Compound	Space group	Case	Method	Remark	Result	experiment
Zn5S4Te	R3m, No. 160	-	PET-MAD-S 1.6 (machine-learned potential)	-	B0 68 GPa	-
Au2TiF6	P-31m	-	LDA+U	-	atomic volume 12.9 Å³ per atom	-
Cu2SnGeO6	Pmm2, No. 25	-	MS0	not the ground state; doubtful: it includes the strain energy of another functional's geometry	mixing energy relative to CuGeO3 and CuSnO3 in the Pmma structure 37.03 meV/atom	-
TiMo2CN2	I4mm	-	LDA	-	formation enthalpy -0.86 eV/atom	-
CsRbHOCl	P1, No. 1	-	GAM	-	formation enthalpy -1.49 eV/atom	-
wolframite-type MgMoO4	-	-3.6% (001) biaxial strain, out-of-plane dimension fixed	HSE06	-	theoretical direct band gap 4.027 eV	MgMoO4 (C2/m): optical gap = 4.97 eV (the energy at which the edge's Urbach tails converge, from 100 to 500 K, by optical absorption, on a single crystal)
MgZnO2	Pmn21	+1.6% biaxial strain in the (001) plane	r2SCAN	-	lattice constant a 3.313 Å; cell parameter along the b axis 5.568 Å; c-axis length 5.383 Å; ρ 4.070 g/cm³; average nearest-neighbor distance 1.954 Å; shortest Mg nearest-neighbour distance 1.953 Å	-
Sc3CoAl3SiGe	P-6, No. 174	-	TM	-	atomic volume 16.3 Å³ per atom	-